DFT results

Q: What does PET-OMat-S (machine-learned potential) give for monoclinic Ge3Sn2SiN8 (Pm) (uniaxial [100] strain of +2%)?
A: The V/N is 13.8 Å³ per atom.

Task: estimate the r2SCAN+rVV10 result for orthorhombic Te (Pmc2_1).
Answer: V/N 32.7 Å³ per atom
Experiment gives Te (P3221) a volume of 33.77 Å³/atom (diffraction).

Q: What does LDA give for tetragonal CoPdSi4 (P4/mmm)?
A: The V/N is 13.8 Å³ per atom.

Q: What does GGA-PBE give for hexagonal Co2AgCu (P-6m2)?
A: The V/N is 13.1 Å³ per atom.